Na$_{3}$Tl$_{3}$Ga$_{2}$N$_{6}$ (P$\bar{6}$); LDA; volume: 15.2 Å^3/atom
Zn$_{2}$PN$_{3}$ (Cmc2$_{1}$), +2.4% uniaxial strain along [100]; HSE06; volume: 10.6 Å^3/atom
LaInS2 (R-3m), +3% biaxial strain in the (0001) plane; GGA-PBEsol; volume: 28.3 Å^3/atom
Ti$_{3}$GaN$_{2}$ (P6$_{3}$/mmc), at 2.5 GPa; MACE-MPA-0 (machine-learned potential); volume: 11.8 Å^3/atom
MnTcF$_{6}$ (Fm$\bar{3}$m), spins ferromagnetic; r²SCAN; volume: 16.2 Å^3/atom
V$_{6}$AlGa (P$\bar{4}$m2); SevenNet-0 (machine-learned potential); volume: 13.8 Å^3/atom
Nb4N5 (I4/m); GGA-PBEsol; volume: 11.0 Å^3/atom; vs experiment: volume 11.28 Å³/atom (diffraction)
C2H14F4O5SeZr (P-1); HSE06+D3(BJ); volume: 9.6 Å^3/atom
Ag2TiWO6 (R3); HSE06; volume: 13.1 Å^3/atom
LaAlTeSe (Pm), -1.5% uniaxial strain along [010]; GGA-PBEsol; volume: 26.1 Å^3/atom
Ta$_{4}$VPd (Amm2), +2% uniaxial strain along [100]; GGA-PBEsol; volume: 16.4 Å^3/atom
V$_{6}$GaRh (Pm$\bar{3}$); MACE-MPA-0 (machine-learned potential); volume: 13.5 Å^3/atom
Sc$_{3}$Te$_{4}$ (I$\bar{4}$3d); LDA; volume: 24.0 Å^3/atom
AgInS$_{2}$ (R$\bar{3}$m), at 8 GPa; PET-MAD-S 1.6 (machine-learned potential); volume: 18.3 Å^3/atom; vs experiment: AgInS2 (R-3m) at ambient pressure: volume 19.76 Å³/atom (diffraction)
La$_{2}$Au$_{6}$Si (P$\bar{3}$m1); GGA-PBEsol; volume: 20.5 Å^3/atom
InCuBi$_{2}$O$_{2}$S$_{2}$ (P$\bar{4}$m2); LDA; volume: 17.9 Å^3/atom
Ga$_{3}$AlBSb$_{5}$ (R3m); r2SCAN+SOC; volume: 26.8 Å^3/atom
Ba$_{3}$SrGe$_{2}$O$_{6}$ (P$\bar{3}$m1), -2% biaxial strain in the (10-10) plane; HSE06; volume: 18.4 Å^3/atom
Sr$_{2}$MgH$_{6}$ (P$\bar{3}$m1); r²SCAN; volume: 12.1 Å^3/atom
Zr$_{4}$AuIn$_{3}$ (P4/mmm); r²SCAN; volume: 21.3 Å^3/atom
MnTe (P4$_{2}$/mnm); PET-OMat-S (machine-learned potential) (remark: not the ground state); volume: 33.8 Å^3/atom; vs experiment: MnTe (P63/mmc): volume 25.25 Å³/atom (diffraction)
NaRuBiSbO6 (R3); CHGNet 0.3.0 (machine-learned potential); volume: 13.7 Å^3/atom
Ga3BN3P (Cm), at 3 GPa; PET-OMat-S (machine-learned potential); volume: 11.8 Å^3/atom
Mn$_{4}$RhPt (F$\bar{4}$3m); GGA-PBEsol (remark: not the ground state); volume: 11.8 Å^3/atom
Au$_{2}$PdSn$_{4}$ (R$\bar{3}$m); HSE03+SOC; volume: 22.9 Å^3/atom
C$_{5}$H$_{5}$NO (P4$_{1}$2$_{1}$2), at 2 GPa; HSE06+D3; volume: 8.3 Å^3/atom; vs experiment: C5H5NO (P41212) at ambient pressure: volume 8.82 Å³/atom (295 K, diffraction)
Y2PN2 (I4/mmm); BEEF-vdW; volume: 17.4 Å^3/atom
La$_{2}$Ni$_{4}$RhB$_{4}$ (Fmmm); r²SCAN; volume: 12.8 Å^3/atom
FeCo2Sn (P4/mmm); LDA (remark: doubtful: it relaxed to a cell whose proportions differ from the given one's by over 8%); volume: 12.3 Å^3/atom
Sr$_{4}$Rh$_{2}$Au$_{2}$CN (I4/mmm); r²SCAN; volume: 22.4 Å^3/atom
Al₂CrTeO₈ (Cmmm, no. 65); GGA-PBEsol; volume: 9.7 Å^3/atom
EuFCl (P4/nmm), +2% uniaxial strain along [001]; GGA-PBEsol; volume: 18.6 Å^3/atom